Calculated properties

| formula | symmetry | case | experiment | method | computed E_gap [eV] |
|---|---|---|---|---|---|
| cubic AgNbO3 | - | constrained to the NaNbO3 lattice | unstrained AgNbO3 (phase not stated): band gap = 2.7 eV | mBJ | 1.68 |
| GeN2Sn | Ima2 | under biaxial strain of -2.25% in the (001) plane, other dimensions fixed | - | PBE0@PBE | 1.64 |
| Ga2InN6Sc3 | P3m1 | - | - | AM05 | 1.34 |
| Bi3S6Sb | - | sheet | - | HSE06+D3(BJ) | 1.45 |
| PtS4Sn | P2/m | biaxially strained by -0.75% in the (001) plane | - | GW (G0W0 from PBE) | 1.48 |
| Al3N6Sc2Y | C2/m | under biaxial strain of +2% in the (001) plane, other dimensions fixed | - | LDA | 0.84 |
| N4PbSi2 | I-42d | constrained to the GeSi2N4 lattice | - | HSE06@PBE | 2.93 |
| Hf3SnS8 | P-3m1 | - | - | PBE+D3(BJ) | 0.89 |
| InS2SbTe | Imm2 | - | - | HSE06@PBE | 0.63 |
| AlCuLa4O8 | C2/m | - | - | revPBE+D3(BJ) | 0.39 |
| GaAlO3 | R3c | +0.5% biaxial strain in the (0001) plane | GaAlO3 (alloy, R-3c): band gap = 6.45 eV (film, XPS energy-loss onset) | PW91 | 4.12 |
| Cd2HgMg2Te6Zn | P1 | ordering with C2 symmetry, 50% of pairs unlike | - | LDA | 0.90 |
| As3Ga4P | R3m | under biaxial strain of +1% in the (0001) plane, other dimensions fixed | As3Ga4P (alloy, F-43m): band gap = 1.72 eV (film, photoluminescence) | PBEsol+D3 | 0.34 |
| LiTaO3 | R-3c | - | LiTaO3 (R3c): band gap = 4.71 eV (UV absorption edge) | rSCAN | 3.34 |
| C3Mo2Nb3Zr | P3m1 | - | - | PBEsol | 0.00 |
| MoN2W | Cc | biaxially strained by -3% in the (001) plane | - | PBE | 0.00 |